DFT results

| compound | symmetry | theory | atomic volume [Å^3/atom] | observed |
|---|---|---|---|---|
| SbSF | Pna21, no. 33 | r2SCAN+rVV10 | 20 | - |
| cesium niobium oxide (CsNb2O4) | P4/mmm, no. 123 | r²SCAN | 14 | - |
| Pd8Zn3Al4Ge | Pm-3m | r²SCAN | 14 | - |
| Li2MgHfO4 | P2/c | r²SCAN | 10 | - |
| Zr4C2SCl3 | P-3m1, no. 164 | r²SCAN | 19 | - |
| strontium copper gallium arsenide (Sr2CuGa2As3) | P-6m2, no. 187 | r2SCAN+rVV10 | 23 | - |
| Zn2Ni(BF4)2F6 | P-3 | r2SCAN+rVV10 | 11 | - |
| Cu3Al10Se17 | C2 | r²SCAN | 24 | - |
| Ta12CsGe3C6Se6 | P-62m, no. 189 | r²SCAN | 18 | - |
| AlInNi15Si7O32 | Cm, no. 8 | r2SCAN+U | 10 | - |
| lanthanum nickel cobalt oxide (La8Ni3CoO16) | P2/m, no. 10 | r2SCAN+U | 14 | - |
| Mg3Se2S | Cmc21, no. 36 | r2SCAN+rVV10 | 25 | - |
| FeSi2O6H | P-1, no. 2 | r2SCAN+U+rVV10 | 11 | - |
| WSi2O7 | Pmma, no. 51 | r²SCAN | 16 | - |
| lithium nitride hydride (Li4NH) | I41/a, no. 88 | HSE06 | 9 | volume = 9.79 Å³/atom (293 K, diffraction) |
| Ag3HgAsO4Te | P212121, no. 19 | r²SCAN | 18 | - |
| Ni3Zn intermetallic | Pm-3m, no. 221 | r²SCAN | 11 | - |
| Al20Ga3Zn18As19S20 | Cm, no. 8 | r2SCANh | 21 | - |
| Zr3TiIn4Si6Te2 | Amm2 | r²SCAN | 21 | - |
| potassium copper vanadium oxide (K2CuV2O8) | P4bm, no. 100 | r2SCAN+U | 16 | - |
| Al13Zn2Pt5Rh3Ni8Ti | P1, no. 1 | r²SCAN | 13 | - |
| Ni3Se4O15 | C2/m, no. 12 | r2SCAN+U+rVV10 | 12 | - |
| ZnBeMn11Ca5P12 | P1, no. 1 | r²SCAN | 19 | - |
| Na2Au | I4/mcm | r2SCAN+rVV10 | 24 | volume = 25.31 Å³/atom (diffraction) |